Computed values

- BiSb₃Te₆ (Cm), two-dimensional structure, 2 monolayers: HSEsol computed smallest direct gap 0.659 eV [experimental value: bulk BiSb3Te6 (alloy, R-3m): band gap = 0.17 eV (FTIR absorption edge)]
- h-BN-type magnesium oxide: revPBE+D3 computed smallest direct gap 3.313 eV [experimental value: MgO (rock salt, Fm-3m): band gap = 7.83 eV]
- Cd₃S₂Se (P3̄m1), (112̄0) facet, film 3.9 angstroms in thickness: r²SCAN computed smallest direct gap 1.373 eV
- stibnite antimony trisulfide (Pnma), two-dimensional structure, 3 monolayers: PBE+D3(BJ) computed smallest direct gap 1.298 eV [experimental value: bulk Sb2S3 (Pnma): smallest direct gap = 1.72 eV (single crystal, optical absorption)]